Calculated properties

| Compound | Space group | Case | expt. | Functional | Remark | Result |
|---|---|---|---|---|---|---|
| SnBa₂S₃ | C2/c, #15 | - | - | DD-r²SCANH | - | calculated band-gap energy 2.97 eV |
| Zr2TiVN4 | I4/mmm | - | - | r²SCAN | not the ground state; doubtful | formation energy per atom -1.76 eV per atom |
| WSSe | R3m, #160 | (0001) in-plane biaxial strain of +1% | WSSe (Janus 2H-type monolayer, P3m1): highest zone-centre phonon = 420 cm⁻¹ (monolayer, 298 K, Raman) | BEEF-vdW | without LO-TO splitting | highest Γ-point phonon frequency 399 cm-1 |
| CuRu₄MoNb₂ | P4/mmm, #123 | cell parameters taken from Nb₂MoRu₄Ag | - | PBEsol | - | mean NN distance 2.699 Å; Cu-site bond length averaged over the 14 nearest neighbours 2.879 Å |